Calculated properties

- hexagonal zinc niobium boride ZnNb₂B₆ [P6/mmm, #191]: HSE06 hybrid DFT heat of formation -0.44 eV/atom
- cubic intermetallic Mn₂CoGa [F4̄3m, #216]: r2SCAN meta-GGA cell parameter a 5.893 Å, crystal density 7.740 g/cc, average nearest-neighbor distance 2.552 Å, shortest Ga–neighbor distance in the first coordination shell 2.552 Å, d_max from Ga to its first coordination shell 2.552 Å; vs experiment: a = 5.862 Å (polycrystal, powder XRD)